First-principles data

According to r2SCAN+rVV10, orthorhombic Cr2PBr2I (Pmm2) ([100], [001] shear strain component = +4.5%) has a total magnetic moment per atom of 1.0 μB/atom.

According to PBE+U, Li6MnNi2O6 (C2/c) has a total magnetic moment per atom of 0.0 μB/atom.

At the PBE+U level, AgFeS2O8 (C2/m) shows a total magnetic moment per atom of 0.0 μB/atom.

At the r2SCAN+rVV10 level, trigonal Fe6SnPb2Si3 (P3m1) shows a total magnetic moment per atom of 1.0 μB/atom.

At the PBE+U level, hexagonal K3Mn2NiF9 (P63/mmc) shows a total magnetic moment per atom of 0.0 μB/atom.

At the GGA-PBEsol level, a two-dimensional (2D) nanosheet of CrNiBr6 shows a total magnetic moment per atom of 0.2 μB/atom.

According to LDA, tetragonal perovskite SrRuO3 (I4/mcm) (+3% [110] uniaxial strain, lateral dimensions fixed) has a total magnetic moment per atom of 0.3 μB/atom. When unstrained SrRuO3 (orthorhombic distorted perovskite (GdFeO3 type), Pnma) is measured, the saturation moment per atom is 0.28 μB (high-field magnetization).

According to GGA-PBE, tetragonal CoAu2Ag (I4/mmm) has a total magnetic moment per atom of 0.0 μB/atom.

At the GGA-PBEsol level, orthorhombic Hf2MoVO8 (Cmm2) shows a total magnetic moment per atom of 0.2 μB/atom.

At the r2SCAN+rVV10 level, trigonal VSn3S7Se (P3m1) shows a total magnetic moment per atom of 0.1 μB/atom.

At the r²SCAN level, monoclinic Li2SnMn3O8 (Cc) shows a total magnetic moment per atom of 0.0 μB/atom.

At the GGA-PBEsol level, SrPbRu2O6 (Pmn21) shows a total magnetic moment per atom of 0.3 μB/atom.